DFT results

Within PET-OMat, harmonic, on a structure that the potential relaxed and DFT didn't, CaMn2GeN4 [I-42m] is found to have a frequency of the softest zone-centre optic mode with a machine-learning interatomic potential (negative when imaginary) of 163 1/cm, a highest Γ-point phonon frequency without LO-TO splitting (machine-learning potential) of 643 1/cm, a minimum phonon frequency over cell-doubling q-points with a machine-learned interatomic potential (negative values denote imaginary frequencies) of 91 1/cm, a largest imaginary phonon frequency from a machine-learning potential (given as negative, 0 if none) of 0 1/cm, a maximum phonon frequency (machine-learning potential) of 664 1/cm and a MLIP-predicted mean phonon wavenumber of 353 1/cm.
GeAs2Se5 [R-3m] (no spin) was studied in r2SCAN+rVV10, where its ΔEf equals -0.12 eV atom⁻¹.
Within r2SCAN+rVV10, the (101) surface of PrB2O4Cl [P21] is found to have a surface energy σ of 0.89 J m-2.
Within HSE, MgAl6As4Te4 [F-43m] is found to have a computed minimum direct band gap of 2.35 eV, a computed SOC-corrected band gap of 2.11 eV, a density of 4.10 g/cm³ and a signed distance to the hull of all other phases (positive above) of 60 meV/atom.
BiCoGeO5 [C2/c] was studied in r2SCAN+U+rVV10, where its maximum on-site magnetic moment equals 2.89 μB, its saturation magnetization equals 0.00 T and its energy of the lowest non-ferromagnetic order relative to the ferromagnetic state equals -166 meV per magnetic atom.
Within HSE, Rb3UTe4 [P2/c] is found to have a computed minimum direct band gap of 1.37 eV.
Ti3C2 MXene [P6_3/mmc] was studied in r2SCAN+DMFT at 600 K with a fixed double counting, where its magnetic-ion contribution to the states at the poorer edge of the DMFT gap (0 if there is no gap or a wide band sets it) equals 0.00 %.
Measurements on Sc2Te3 (Fddd) find a volume of 29.41 Å³/atom (298 K, diffraction). Sc2Te3 [R-3c] was studied in a learned potential, on a structure that the potential relaxed and DFT didn't, where its V_MLIP (MLIP-relaxed geometry, not DFT-relaxed) equals 29.50 Å^3/atom, its MLIP formation energy (MLIP-relaxed structure, no DFT relaxation) equals -1.374 eV atom⁻¹ and its MLIP energy above competing phases (MLIP-relaxed structure, no DFT relaxation) equals 40 meV/atom.
MnCr2VTe6 [R-3] was studied in SCAN, where its density equals 6.33 g/cm³ and its electronic DOS g(EF) equals 0.34 per eV per atom.
Be3N2 [R-3c] was studied in r2SCAN, harmonic, where its r2SCAN frequency of the lowest optical mode at Γ (negative values denote imaginary frequencies) equals 362 1/cm, its highest Γ-point phonon frequency without LO-TO splitting (r2SCAN) equals 877 1/cm, its minimum r2SCAN phonon frequency at cell-doubling zone-boundary points (negative if imaginary) equals 220 1/cm, its wavenumber of the largest imaginary mode at the r²SCAN level (written as negative, 0 if absent) equals 0 1/cm, its r²SCAN maximum phonon frequency ω_max equals 1077 1/cm and its r2SCAN phonon frequency averaged over all modes equals 583 1/cm.
Within r²SCAN, KIn3 [I-4m2] is found to have a magnetic moment per atom of 0.00 Bohr magnetons per atom.
Within r²SCAN, BaCaY2S5 [P2_1/m] is found to have a volume per atom of 26.0 Å^3/atom.
SiAs2Te4 [R-3m] was studied in optB86b-vdW, where its ΔEf equals 0.04 eV atom⁻¹.
Within r²SCAN, InNbWN4 [R3] is found to have a volume per atom of 20.2 Å^3/atom.
YCr2As3 [P2_1/m] was studied in r2SCAN+rVV10, where its computed bandgap energy equals 0.00 eV.
Within r²SCAN, CaTiSe2 [P-1] is found to have a density of 4.35 g/cm³, a signed distance to the hull of all other phases (positive above) of 89 meV/atom and a cohesive energy of 4.67 eV atom⁻¹.